First-principles data

wurtzite cadmium sulfide, +3% equibiaxial strain in (0001)
functional: DFT (PBEsol)
volume per atom: 25.4 Å³/atom
measured: unstrained CdS (P63mc): volume 25.12 Å³/atom (diffraction)